Within MACE-MPA-0+D3(BJ) (machine-learned potential), ordered In0.25Al0.25Ga0.5P0.75As0.25 [Pm, monoclinic] is found to have a highest phonon frequency at q = 0 for the cell used in the calculation of 427.7 1/cm and a mixing energy relative to InGa3P3As and InAl3P3As in the Amm2 structure of -0.500 meV per atom.

W8Pd [I4/mmm, tetragonal] was studied in EAM (force field), where its frequency of the lowest Γ-point optical mode (negative values denote imaginary frequencies) equals 102.3 1/cm.

Sc2YAl2N5 [R3m, rhombohedral] was studied in SevenNet-0+D3(BJ) (machine-learned potential), where its frequency of the lowest Γ-point optical mode (negative values denote imaginary frequencies) equals 110.5 1/cm.

Within DFT-PBEsol, Zn2HgPI3 [Pm, monoclinic] is found to have a directionally averaged hole effective mass (harmonic mean) of 0.439 m_0, a polycrystalline shear modulus in the Voigt-Reuss-Hill approximation of 9.87 GPa, an aggregate Young's modulus Y (VRH) of 25.62 GPa, a VRH Poisson's ratio of 0.297 and a polycrystalline longitudinal sound velocity of 2.492 km s⁻¹.

SrCuO2 [Cmcm, orthorhombic] (biaxially strained by -3% in the (010) plane) was studied in DFT-r2SCAN (remark: doubtful: a missing or small moment may come from starting with too little spin, or none), where its computed energy gap equals 0.00 eV. As measured, SrCuO2 (Cmcm) has an optical gap of 1.42 eV (roughly, for light polarised along the Cu–O chains, at 300 K, by optical absorption and photoreflectance, on a single crystal).

Within DFT-r2SCAN, PdAu2Zn [I-4m2] (on the lattice of NiAu2Zn) is found to have a computed energy gap of 0.00 eV.

La6Al2NO [Fm-3m, cubic] was studied in PET-OMAD-S (machine-learned potential), where its volume per atom equals 25.5 A^3/atom.

Within DFT-PBEsol, H2CdO2 [Cm, monoclinic] (biaxially strained by +1% in the (001) plane) (remark: without LO-TO splitting) is found to have a top zone-centre optical mode of 3643 1/cm. As measured, unstrained H2CdO2 (P-3m1) has a highest zone-centre phonon of 3607 cm⁻¹ (powder, infrared absorption).